We ran HSE06 on a slab cut parallel to the (11-20) plane of MgZn3Te4 (approximately 11 Å thick, with S on the outermost Te sites) and found that its electron affinity χ is 2.94 eV. We ran vdW-DF2 on a neutral Mo-on-Al antisite (next to 10 Mo and 2 Nb) in Nb3Mo9Al4 (space group #115) (32-atom host supercell) and found that its mean density of states in a window of roughly ±0.4 eV centred on E_F is 0.566 states/eV per atom. Experiment gives BaTiO3 (R3m) a volume of 12.83 Å³/atom (diffraction). When BaTiO3 (space group C2/m) is calculated with SevenNet-0 (machine-learned potential), the volume per atom is 17.0 Å^3/atom. When Y25Sb5Se18Cl2 (space group #5) (close dopant pair) is calculated with PET-MAD-S 1.6 (machine-learned potential), the E(pair) − E(isolated defects) is -0.150 eV. When a neutral Y vacancy defect in Y2AgGa9 (space group #123) (24-atom host supercell) is calculated with PBEsol, the mean density of states in a window of roughly ±0.4 eV centred on E_F is 0.372 states/eV per atom. When Rh3Pb (space group Fmmm) is calculated with PBEsol (remark: doubtful: it relaxed to a cell whose proportions differ from the given one's by over 8%), the mean density of states in a window of roughly ±0.4 eV centred on E_F is 1.133 states/eV per atom, the G_VRH is 74.39 GPa, the Hill-averaged Young's modulus is 199.9 GPa, the elastic tensor component C11 is 289.5 GPa, the elastic tensor component C12 is 171.5 GPa and the elastic tensor component C13 is 175.4 GPa. We ran r2SCAN on AlIn3S4 (space group #6) (remark: doubtful: it relaxed to a cell whose proportions differ from the given one's by over 8%) and found that its speed of sound (longitudinal, polycrystalline) is 3.428 km s⁻¹, its transverse elastic wave velocity in the polycrystal is 2.100 km s⁻¹ and its θ_D from elastic constants is 238.1 K. We ran r2SCAN on a neutral Zn vacancy defect (site 3 of 3) in Sr4PdZn3 (space group #25) (32-atom cell, chemical potentials of the pure elements) and found that its defect formation energy is 0.76 eV.